Zr4S7Se (space group R3m) by PET-OMat-S (machine-learned potential) → volume 24.3 Å³/atom
trigonal HgS (mercury sulfide) (space group P3$_{2}$21, trigonal) by optB88-vdW → volume 23.3 Å³/atom [measured: volume = 23.55 Å³/atom (diffraction)]
orthorhombic Sr$_{4}$In$_{2}$PN (space group Amm2, orthorhombic), under uniaxial strain of -2% in the [100] direction by DFT (PBE) → volume 30.3 Å³/atom
tetragonal silicon disulfide (space group I$\bar{4}$2d, tetragonal), biaxial ε$_{∥}$ = +1.6%, (001) plane by revPBE+D3(BJ) (remark: doubtful: it relaxed to a cell whose proportions differ from the given one's by over 8%) → volume 20.2 Å³/atom [measured: unstrained SiS2 (I-42d): volume = 21.34 Å³/atom (diffraction)]
1T-titanium ditelluride, pressurized to 4 GPa by optB88-vdW → volume 25.6 Å³/atom [measured: TiTe2 (P-3m1) at ambient pressure: volume = 26.76 Å³/atom (diffraction)]
monoclinic SiO$_{2}$ (silica) (space group C2, monoclinic) by PET-OMat-S (machine-learned potential) → volume 17.5 Å³/atom [measured: SiO2 (P3221): volume = 12.57 Å³/atom (diffraction)]
tetragonal KGaF$_{4}$ (potassium tetrafluorogallate) (space group I$\bar{4}$m2, tetragonal) by PET-MAD-S 1.6 (machine-learned potential) → volume 15.7 Å³/atom [measured: KGaF4 (Pnma): volume = 14.56 Å³/atom (diffraction)]
rhombohedral Y$_{6}$ScInN$_{8}$ (space group R$\bar{3}$m, rhombohedral) by DFT (r2SCAN) → volume 14.0 Å³/atom
orthorhombic W$_{3}$MoO$_{12}$ (space group Pmm2, orthorhombic), under uniaxial strain of +1.5% in the [001] direction by DFT (PBEsol) → volume 14.1 Å³/atom
hexagonal lanthanum chloride by MACE-MPA-0 (machine-learned potential) → volume 27.4 Å³/atom
GeSi2N4 (space group P21/m), +0.5% biaxial strain in the (010) plane by PET-OMat-S (machine-learned potential) → volume 11.4 Å³/atom
hexagonal LaKO$_{2}$ (space group P6$_{3}$/mmc, hexagonal), pressurized to 1.5 GPa by DFT (r2SCAN) → volume 21.7 Å³/atom [measured: LaKO2 (R-3m) at ambient pressure: volume = 18.49 Å³/atom (diffraction)]
orthorhombic ZrGe$_{3}$O$_{8}$ (space group C222, orthorhombic), biaxial ε$_{∥}$ = -0.5%, (001) plane by DFT (PBE) → volume 11.8 Å³/atom
orthorhombic HfTaSi$_{2}$ (space group Cmmm, orthorhombic) by DFT (PBE) → volume 16.7 Å³/atom
orthorhombic Ta$_{2}$Mo$_{3}$Co$_{3}$ (space group Amm2, orthorhombic), pressurized to 10 GPa by DFT (PBE) → volume 14.0 Å³/atom
tetragonal Hf$_{3}$ZrO$_{8}$ (space group P$\bar{4}$m2, tetragonal) by DFT (r2SCAN) → volume 11.0 Å³/atom